First-principles data

We ran PBEsol on InGa₃As₃Sb (Cm) (+3% axial strain in the [001] direction) and found that its volume is 26 Å³ per atom. We ran PBE on NbMn₂ Laves phase (-0.5% axial strain in the [112̄0] direction) and found that its lattice constant c is 7.904 Å, its density is 8.536 g/cm³, its mean distance to the nearest neighbour is 2.506 Å, its shortest distance from Mn to its first shell of neighbours is 2.322 Å, its longest distance from Mn to its first shell of neighbours is 2.472 Å and its mean transverse strain is 0.194 %. In experiments on unstrained NbMn2 (C14, P63/mmc), a = 4.87, c = 7.97 Å. When Pb6S5Se (P-6m2) is calculated with PBE, the mean electron effective mass is 0.26 electron masses. When a sheet of Sn3CdO4 is calculated with HSE06@PBE (remark: doubtful), the ionization potential is 5.8 eV. When CuTaO₃ (R3̄c) is calculated with PBE (remark: doubtful), the hole mass (harmonic mean over directions) is 2.385 m_e. When InAl2P3 (Imm2) (on the lattice of InAl2As3) is calculated with PET-OMAD-S (machine-learned potential), the shear modulus (Hill average) is 35.33 GPa and the Young's modulus (Hill average) is 84.56 GPa. When MgGaAlO₄ (Imma) (-2.4% axial strain in the [100] direction) is calculated with PBE+D4, the mean electron effective mass is 0.33 electron masses. We ran HSE06@PBE on CdS (P63mc) (+1.5% uniaxial strain along [0001], other dimensions held) and found that its calculated smallest direct gap is 2.011 eV. In experiments on unstrained CdS (cubic, F-43m), the band gap is 2.41 eV. We ran PBE on In₂PSb (R3m) (remark: without LO-TO splitting) and found that its highest zone-center phonon frequency is 282 cm⁻¹. When Mg₂TlAlBr₈ (Cmmm) is calculated with PBEsol, the hole mass (harmonic mean over directions) is 0.509 m_e. We ran PBE+D3(BJ) on Mo₃SnS₈ (Pmm2) and found that its lattice constant a is 3.225 Å, its lattice constant b is 11.90 Å, its lattice constant c is 5.794 Å, its density is 4.952 g/cm³, its mean distance to the nearest neighbour is 2.425 Å and its shortest distance from Mo to its first shell of neighbours is 2.402 Å. We ran SevenNet-0 (machine-learned potential) on RuVO3 (R3c) (remark: not the ground state; doubtful: it relaxed to a cell whose proportions differ from the given one's by over 8%) and found that its elastic constant C44 is 56.25 GPa, its Poisson's ratio (Hill average) is 0.405, its longitudinal speed of sound in a polycrystal is 6.373 km/s, its transverse speed of sound in a polycrystal is 2.542 km/s and its elastic Debye temperature is 389.1 K. We ran PET-OMat-S (machine-learned potential) on HfSi₃C₂Ge₂ (P3m1) and found that its volume is 17 Å³ per atom. When MnCoPd₂ (Pmmm) (+2.4% biaxial strain in (100), no Poisson relaxation) is calculated with PBEsol, the density of states within about 0.2 eV of the Fermi level is 0.892 states/eV per atom, the mean Fermi velocity is 2.969 10⁵ m/s, the spin polarisation near the Fermi level is -65.09 % and the largest spin moment on one atom is 3.827 μB. We ran PBEsol on Hg₂SSe (P3m1) (-3.6% biaxial strain in (0001), no Poisson relaxation) and found that its lowest optical phonon at the zone centre (negative if imaginary) is 10.77 cm⁻¹. We ran PBE on WRu₃ (Pm3̄m) and found that its density of states within about 0.2 eV of the Fermi level is 0.910 states/eV per atom, its mean Fermi velocity is 4.841 10⁵ m/s, its shear modulus (Hill average) is 168.9 GPa, its Young's modulus (Hill average) is 429.9 GPa, its elastic constant C11 is 459.2 GPa and its elastic constant C12 is 242.5 GPa. We ran PBEsol on B2 NiZn and found that its density is 8.978 g/cm³, its mean distance to the nearest neighbour is 2.461 Å, its lattice constant a is 2.842 Å and its mean distance from the Ni site to its 8 nearest neighbours is 2.461 Å. In the lab, NiZn (Pm-3m) shows a = 2.914 Å (β, CsCl type, high-temperature phase). When SrV₂ (P4₃32) is calculated with PBE (remark: not the ground state), the density of states within about 0.4 eV of the Fermi level is 1.544 states/eV per atom, the spin polarisation near the Fermi level is 17.57 % and the largest spin moment on one atom is 0.403 μB. When SnSi5C6 (C2) is calculated with PBEsol, the mean electron effective mass is 0.29 electron masses. When Sr2MoWO8 (I-4) is calculated with PBE, the density is 5.340 g/cm³, the mean distance to the nearest neighbour is 1.927 Å, the lattice constant a is 5.468 Å, the lattice constant c is 12.13 Å and the mean distance from the Sr site to its 8 nearest neighbours is 2.627 Å. When AlTaO₄ (Pbcn) (-3% biaxial strain in (100), no Poisson relaxation) is calculated with PBE, the mean in-plane stress, positive in tension is -18.64 GPa. When sphalerite-type CdSe (+1.5% axial strain in the [001] direction) is calculated with PET-OMat-S (machine-learned potential), the volume is 30 Å³ per atom. As measured, unstrained CdSe (P63mc) has a volume of 28.05 Å³/atom (diffraction). We ran r2SCAN+D3(BJ) on NaP₂SbSe₆ (C2) and found that its formation energy is -0.4 eV per atom. We ran r2SCAN+rVV10 on YAlO₃ (C2/m) (remark: doubtful: it includes the strain energy of another functional's geometry) and found that its formation energy is -3.5 eV per atom. In the lab, YAlO3 (perovskite, Pnma) shows a formation enthalpy of -1813.4 kJ/mol, or -3.7589 eV/atom (298 K).